At the PET-MAD-S 1.6 (machine-learned potential) level, monoclinic Ga2InN3 (Cm) (-3% uniaxial strain along [010]) shows an E_strained − E_unstrained of 8.539 meV atom⁻¹ and a longitudinal stress in uniaxial tension (+) or compression (−) of -7.378 GPa.
At the r2SCAN level, hexagonal MgO3Zn2 (P63mc) (at 6 GPa) shows a m_e* of 0.27 m0.
According to PBEsol, rhombohedral AlBiO3 (R3) has a volume per atom of 12.2 Å³ per atom.
At the PBEsol level, hexagonal Ge2Ru6Si (P-6) (+0.5% biaxial strain in the (0001) plane) shows a lattice constant a of 6.168 Å, a lattice parameter c of 3.801 Å, a crystal density of 10.34 g/cm3, a mean nearest-neighbor separation of 2.414 Å, a minimum first-shell coordination distance d_min of Ru of 2.329 Å and a longest center-to-vertex distance in the Ru coordination polyhedron of 2.991 Å.
At the PBEsol level, orthorhombic AlSe3Y (Imma) shows a formation energy from the elements of -1.21 eV atom⁻¹.
At the PBEsol level, hexagonal C2SiTa (P63mc) shows a formation energy from the elements of 0.10 eV atom⁻¹.
At the r2SCAN level, monoclinic O6Si2Ti (C2) (remark: doubtful) shows a m_e* of 6.41 m0.
According to PET-MAD-S 1.6 (machine-learned potential), Rb4HCl3 (P4/mmm) (-0.5% biaxial strain in the (100) plane) has a volume per atom of 34.5 Å³ per atom.
At the PBE level, trigonal GaInPSb (P3m1) (+2.4% biaxial strain in the (0001) plane) shows an E_strained − E_unstrained of 11.17 meV atom⁻¹ and a mean in-plane normal stress in the tension-positive convention of 2.591 GPa.
According to MACE-MPA-0 (machine-learned potential), Al2TaNbO8 (Pnc2) (+1.5% biaxial strain in the (100) plane, other dimensions held) has an E_strained − E_unstrained of 6.951 meV atom⁻¹ and a mean in-plane normal stress in the tension-positive convention of 6.920 GPa.
According to r2SCAN, ZnHgSSe (P3m1) has a calculated energy band gap of 0.64 eV.
According to PBEsol, trigonal CdMgSe10Zn8 (P3m1) (+3% biaxial strain in the (10-10) plane) has a calculated energy band gap of 0.63 eV.
At the MACE-MPA-0+D3(BJ) (machine-learned potential) level, rhombohedral As4Cu6Hg3S12 (R3) (+3% uniaxial strain along [0001], other dimensions held) shows a lowest optical-branch frequency at the BZ center (negative for an imaginary mode) of 36.10 1/cm.
According to r2SCAN, trigonal O8Si3Zr (P3m1) has a calculated energy band gap of 5.05 eV.
According to rigid-ion Morse (force field), Ca2ZrTiO6 (P4mm) (remark: doubtful: it relaxed to a cell whose proportions differ from the given one's by over 8%) has a shear modulus (VRH average) of 82.58 GPa, a Young's modulus E in the Hill approximation of 210.1 GPa, a Poisson's ratio (Voigt–Reuss–Hill average) of 0.272, a longitudinal sound velocity v_l (polycrystalline) of 8.018 km s⁻¹, a speed of sound (shear waves, polycrystal) of 4.485 km s⁻¹ and a Debye temperature from elastic constants of 636.2 K.
According to HSE06@PBE, tetragonal F4HgRb2 (I4/mmm) (at 2 GPa) has a calculated energy band gap of 3.57 eV.
According to B3LYP, tetragonal Mg4SeTe3 (P-4m2) has a calculated E_g (direct) of 3.525 eV.
According to r2SCAN, tetragonal perovskite barium titanate (+1% uniaxial strain along [100]) (remark: without LO-TO splitting) has a highest optical phonon frequency at Γ of 545 1/cm. Experimentally, unstrained BaTiO3 (P4mm) has a highest zone-centre phonon of 515 cm⁻¹ (single crystal, Raman).
According to non-SCC DFTB (tight binding), high cristobalite (silica) (+2% biaxial strain in the (110) plane, other dimensions held) has an E_strained − E_unstrained of 14.52 meV atom⁻¹ and a mean in-plane normal stress in the tension-positive convention of 6.899 GPa.
At the GFN1-xTB (tight binding) level, brookite titanium dioxide (-1.5% uniaxial strain along [010]) shows a m_h* (harmonic average over directions) of 2.608 m0, an E_strained − E_unstrained of 1.244 meV atom⁻¹ and a longitudinal stress in uniaxial tension (+) or compression (−) of -2.748 GPa. In the lab, unstrained TiO2 (anatase, I41/amd) shows a hole mass of 0.8 m_e.
According to PBEsol, orthorhombic N2NbV (Pmm2) (+2.25% biaxial strain in the (001) plane) has a longest center-to-vertex distance in the N coordination polyhedron of 2.196 Å and a relative change in the (001) interplanar spacing of -1.207 %.
According to PBE+U, Li3GdCl6 (C2/c) has a largest local magnetic moment (spin contribution) of 6.850 μB.
At the GFN1-xTB (tight binding) level, titanium nitride (TiN) shows a K_0 of 234 GPa. Experimentally, it has a bulk modulus of 282 GPa (powder, radial X-ray diffraction in a diamond-anvil cell at 54.7 degrees).
According to PBE, monoclinic Al2O8TaV (P2) has a calculated E_g (direct) of 1.842 eV.
According to r2SCAN, cubic perovskite barium zirconate (+2.25% uniaxial strain along [001]) has a crystal density of 6.090 g/cm3, a mean nearest-neighbor separation of 2.278 Å, a minimum first-shell coordination distance d_min of Zr of 2.094 Å, a longest center-to-vertex distance in the Zr coordination polyhedron of 2.150 Å and a strain averaged over the two transverse directions of -0.452 %. Experiment gives unstrained BaZrO3 (cubic perovskite, Pm-3m) a density of 6.23 g/cm³ (theoretical density).
At the PBE level, MoReS3Se (P-6m2) (+1% biaxial strain in the (0001) plane) shows a N(E) within ~0.4 eV of E_F of 0.428 states/eV per atom.
At the PBE level, orthorhombic F2O4TeZr (Pmmm) (on the lattice of ZrWO4F2) shows a mean nearest-neighbor separation of 1.943 Å and a mean bond length between the Te site and its 6 nearest neighbours of 1.957 Å.
According to PET-MAD-S 1.6+D3(BJ) (machine-learned potential), Ba3ZrTi2O9 (Amm2) (+2% biaxial strain in the (100) plane) has an E_strained − E_unstrained of 6.689 meV atom⁻¹ and a mean in-plane normal stress in the tension-positive convention of 3.679 GPa.
According to PBE, rhombohedral Pb4SSe2Te (R3m) (+1% biaxial strain in the (0001) plane, other dimensions held) has an E_strained − E_unstrained of 1.862 meV atom⁻¹ and a mean in-plane normal stress in the tension-positive convention of 0.989 GPa.
At the r²SCAN+rVV10 level, graphite (carbon) (P63/mmc) (+0.5% biaxial strain in the (0001) plane) shows a lattice constant a of 2.470 Å, a lattice parameter c of 6.679 Å, a crystal density of 2.261 g/cm3, a mean nearest-neighbor separation of 1.426 Å, a minimum first-shell coordination distance d_min of C of 1.426 Å and a longest center-to-vertex distance in the C coordination polyhedron of 1.426 Å. As measured, unstrained C (graphite, P63/mmc) has a = 2.46, c = 6.7 Å (300 K). As measured, unstrained C (lonsdaleite, P63/mmc) has a density of 3.51 g/cm³.
At the SevenNet-l3i5 (machine-learned potential) level, monoclinic BiGeSbTe4 (P2) (-1.2% biaxial strain in the (001) plane) shows a volume per atom of 33.6 Å³ per atom.
According to HSE06@PBE, tetragonal GeO4Zr (P-4m2) has a calculated E_g (direct) of 2.571 eV.